KB12N15 in P1 | r2SCAN+rVV10 | ρ: 2.08 g/cm3 | atomization energy per atom: 6.52 eV atom⁻¹
Bi2MgNa2 in P4/nmm, start: r²SCAN | G₀W₀@r2SCAN | excited-electron lifetime at 2 eV from one-shot GW: 10.0 fs | single-shot GW inelastic MFP of excited electrons at 2 eV: 5.8 nm | inelastic lifetime τ of 2 eV holes in the G0W0 approximation: 4.1 fs | inelastic scattering length of holes at 2 eV in the G0W0 approximation: 2.2 nm | single-shot GW inelastic MFP of excited electrons at 5 eV: 2.3 nm
Zr7N6 in R-3 | r²SCAN | formation energy: -1.8 eV atom⁻¹
NdDyBiO4Br in P4mm | HSE (remark: 4f levels left out) | calculated bandgap: 3.1 eV
PdSiTe2 in I-42d | HSE06+D3 | calculated direct gap E_g^dir: 0.42 eV | calculated E_g^SOC: 0.30 eV | ρ: 6.27 g/cm3 | energy relative to the most stable decomposition products: 312 meV per atom
NOF3 (nitrogen oxide trifluoride) in R3m, element: N | BSE on r2SCAN | BSE core-exciton binding energy of the first N K-edge peak: 6.8 eV | N K-edge XLD: 26.06 Mb
Ni3CuO6(120) in Cmmm | r²SCAN (remark: perhaps lowered by a distortion) | surface energy: 1.5 J/m^2
MgNiP2O7 in Cc | r2SCAN+U, with HSE06's ε∞ | maximum piezoelectric voltage constant g_33: 120.4 mV m/N
Gd2Si2O7 (gadolinium pyrosilicate) in C2/m, temperature: 300 | r²SCAN (remark: without scattering by spins) | r2SCAN Boltzmann-transport lattice thermal conductivity κ_l along the best-conducting direction at 300 K: 8.41 W m-1 K-1 | r2SCAN-BTE orientationally averaged lattice thermal conductivity at 300 K in the isotopically pure limit: 6.23 W m-1 K-1 | r2SCAN phonon thermal conductivity in the a direction at 300 K from Boltzmann transport theory: 8.32 W m-1 K-1 | lattice thermal conductivity along the b axis at 300 K (BTE, r2SCAN): 4.20 W m-1 K-1 | κ_ph ∥ c (300 K, BTE, r2SCAN): 5.97 W m-1 K-1
IrTa(001) in Pmma | r²SCAN | surface energy: 2.6 J/m^2
NiSn in P63/mmc, spin-orbit: if heavy | Eliashberg theory (on r2SCAN's linear response, with PBEsol's spin-orbit correction) | r2SCAN-based isotropic Migdal–Eliashberg critical temperature corrected for spin-orbit interaction where applicable: 0.0 K | anisotropic Eliashberg Tc with the r2SCAN functional (incl. SOC correction, if any): 0.0 K | r2SCAN e-ph coupling parameter λ (incl. SOC correction, if any): 0.28 | r2SCAN logarithmically averaged phonon energy ħω_log, with the spin-orbit coupling correction if any: 14.2 meV | Sommerfeld constant from r2SCAN with any spin-orbit coupling correction included: 2.88 mJ/(mol K²) | electron–phonon coupling constant times mean square phonon energy: 80 meV²
CoO2 in Pnnm | r2SCAN+U | formation energy: -0.9 eV atom⁻¹
SnIn3N4 in P-43m | r²SCAN | modulus of rigidity: 49 GPa | Young's modulus E: 131 GPa
Zn3As2 in Cmcm | r2SCANh | calculated bandgap: 0.9 eV [measured: Zn3As2 (I41/acd): band gap = 1.0 eV]
Zr3Pd3Sb4 in I-43d | r²SCAN | formation energy: -0.8 eV atom⁻¹
SnZn4S6 in C222 | HSEsol | calculated direct gap E_g^dir: 2.70 eV | ρ: 4.13 g/cm3 | energy relative to the most stable decomposition products: 31 meV per atom
HfSn4Ta3S8 in P63/mmc | r2SCAN+rVV10 | ρ: 7.15 g/cm3 | energy relative to the most stable decomposition products: 60 meV per atom | atomization energy per atom: 5.40 eV atom⁻¹ | density of states at the Fermi energy: 0.36 per eV per atom
Ag2BaGeS4 in I222 | r2SCAN, without spin-orbit coupling, over all directions | average electron effective mass: 0.30 m₀
Ni3Li2O5 in C2/m | r2SCAN+U | modulus of rigidity: 96 GPa | Young's modulus E: 240 GPa
Al2MgCsF9 in C2/c | r²SCAN | modulus of rigidity: 53.3 GPa | Young's modulus E: 127 GPa
Rh2PtYO6 in Cmmm | r²SCAN | ρ: 8.30 g/cm3 | energy relative to the most stable decomposition products: 16 meV per atom | atomization energy per atom: 5.39 eV atom⁻¹ | density of states at the Fermi energy: 0.40 per eV per atom
RaO in P63/mmc | r²SCAN | modulus of rigidity: 26 GPa | Young's modulus E: 69 GPa
Te3SeO8 in P-1 | an optimally tuned hybrid (PBE-based) | optimally tuned α_SR: 24.3 % | WF spread Ω for the orbital used to tune the hybrid: 0.95 Å²
Al12Ta5Ti3Hf8 in P6mm | r²SCAN | formation energy: -0.4 eV atom⁻¹